Computed values

We ran HSE06 on a (1 0 0)-oriented SnSi₂Ge₃ surface (space group #119) (6.1 Å film, hydrogen-capped) and found that its calculated bandgap is 1.7 eV.

We ran MEAM (force field) on CoCu₂ (space group #225) and found that its volume is 14 Å³/atom.

When a (1 0 0)-oriented KAgSb₂S₄ surface (space group #5) (6.8 Å film) is calculated with PBE+D4, the calculated minimum direct band gap is 1.682 eV.

When MgNi₂O₄ (space group #88) is calculated with PBEsol, the cell parameter a is 5.841 angstrom and the c-axis lattice parameter is 8.072 angstrom.

When a (0001)-oriented GaInO₃ surface (space group #148) (9.4 Å film) is calculated with PBE+D4, the EA is 4.4 eV.

We ran LDA on a (0 1 0)-oriented SiO₂ surface (space group #9) (4.4 Å film) and found that its ionisation energy is 8.6 eV. Measurements on SiO2 (amorphous) find an ionisation energy of 9.4 eV.

When Y₂C electride is calculated with LDA, the volume is 22 Å³/atom. In the lab, it shows a volume of 22.71 Å³/atom (diffraction).

When VCrSe₂ (space group #164) is calculated with PBEsol (remark: not the ground state), the density of states N(E) averaged over approximately E_F ± 0.2 eV is 0.994 states/eV per atom, the Fermi velocity averaged over the Fermi surface is 2.319 10⁵ m/s, the spin polarisation near the Fermi level is 39.93 % and the maximum local spin moment is 2.984 μ_B.

We ran rev-vdW-DF2 on a neutral Nb interstitial in NbWTe4 (space group P-6m2) (24-atom cell) and found that its max. displacement of host atoms is 1.115 angstrom.

When a neutral W-on-Nb antisite defect in Nb₂W₃ (space group #139) (25-atom cell) is calculated with LAK, the density of states N(E) averaged over approximately E_F ± 0.4 eV is 0.487 states/eV per atom.

We ran LDA on a neutral H interstitial in SiGe (space group P3m1) (32-atom cell) and found that its calculated HOMO-LUMO gap is 0.000 eV.

When a Bi-for-Se substitution in SnSSe (space group #156) (under -1.2% of biaxial strain in the (0001) plane, 1 in 9) is calculated with LDA (remark: doubtful: it includes the strain energy of another functional's geometry), the substitutional energy is 1.5 eV.